Simulation summary

Crystal & Space group & System & experiment & Method & Remark & Result \\
\hline
Cd2GaIn3O8 & R-3m & - & - & r²SCAN & - & density 6.811 g/cm³; mean distance to the closest neighbouring atom 2.102 angstrom; a-axis lattice constant 6.470 angstrom; unit-cell parameter c 15.47 angstrom; ⟨d⟩ from the Cd site to its 4 NNs 2.200 angstrom \\
orthorhombic perovskite BaTiO$_{3}$ & - & biaxial ε$_{∥}$ = +1%, (100) plane & unstrained BaTiO3 (perovskite, P4mm): band gap 3.3 eV (approximate) & GGA-PBE & - & calculated band-gap energy 2.2 eV \\
CuZr & No. 221 & - & - & LDA & - & mean atomic volume 16 Å³ per atom \\
Cu$_{2}$PbP$_{2}$Cl$_{2}$ & No. 42 & - & - & TPSS & doubtful: it includes the strain energy of another functional's geometry & formation enthalpy -0.2 eV/atom \\
Ruddlesden-Popper Sr$_{2}$ZrO$_{4}$ & - & -2.4% uniaxial deformation along [001], cell otherwise fixed & - & LDA & doubtful & harmonic average of the effective mass of holes over crystal directions 1.481 m_e \\
AgTaO$_{3}$ & No. 167 & - & AgTaO3 (R3c): volume 12.10 Å³/atom (diffraction) & r²SCAN+rVV10 & - & mean atomic volume 12 Å³ per atom \\
TiInN2 & C2/m & +0.5% uniaxial strain along [010] & - & MACE-MPA-0 (machine-learned potential) & - & mean atomic volume 11 Å³ per atom \\
theta-Ni2Si & P63/mmc & at 10 GPa & Ni2Si (P63/mmc) at ambient pressure: volume 10.51 Å³/atom (diffraction) & MACE-MPA-0 (machine-learned potential) & - & mean atomic volume 10 Å³ per atom \\
KNaNiF$_{4}$ & No. 42 & under 7.5 GPa & - & GGA-PBE & - & a-axis lattice constant 5.477 angstrom; b-axis length 5.476 angstrom; unit-cell parameter c 12.11 angstrom; density 3.599 g/cm³; mean distance to the closest neighbouring atom 2.062 angstrom; shortest Ni nearest-neighbour distance 1.940 angstrom \\
Ni$_{6}$Al$_{7}$In$_{2}$ & No. 146 & - & - & GGA-PBE & - & a-axis lattice constant 7.112 angstrom; unit-cell parameter c 15.22 angstrom; density 5.757 g/cm³; mean distance to the closest neighbouring atom 2.461 angstrom; shortest Ni nearest-neighbour distance 2.431 angstrom; longest Ni bond length in the first coordination shell 2.834 angstrom \\
WMoS$_{2}$Te$_{2}$ & No. 187 & -0.5% [0001] uniaxial strain & - & PBE+D3(BJ) & - & a-axis lattice constant 3.317 angstrom; unit-cell parameter c 12.80 angstrom; density 8.156 g/cm³; mean distance to the closest neighbouring atom 2.571 angstrom; shortest W nearest-neighbour distance 2.701 angstrom; longest W bond length in the first coordination shell 2.701 angstrom \\
InGaNSb & No. 160 & - & - & GGA-PBE & - & mean atomic volume 22 Å³ per atom \\
Hf$_{3}$Ti$_{2}$NbN$_{6}$ & No. 38 & - & - & PET-OMat-S (machine-learned potential) & - & G$_{Hill}$ 131.2 GPa; VRH Young's modulus 336.4 GPa; Voigt-Reuss-Hill Poisson ratio ν$_{VRH}$ 0.282; polycrystalline longitudinal sound velocity 6.504 km s⁻¹; transverse sound velocity v$_{t}$ of the polycrystalline aggregate 3.581 km s⁻¹; θ$_{D}$^el 535.4 K \\
MoSSe & No. 8 & - & MoSSe (P3m1): optical gap 1.78 eV (film, 1 layer, 0 K, photoluminescence of the neutral exciton) & HSE06@PBE & - & calculated band-gap energy 1.2 eV \\
TiHfGe$_{2}$Si$_{2}$ & No. 5 & - & - & PET-OMat-S (machine-learned potential) & - & bulk elastic modulus 121 GPa \\
Zn4CoGaO7 & P63/mmc & - & - & r²SCAN & - & net magnetic moment μ 0.3 μ_B/atom \\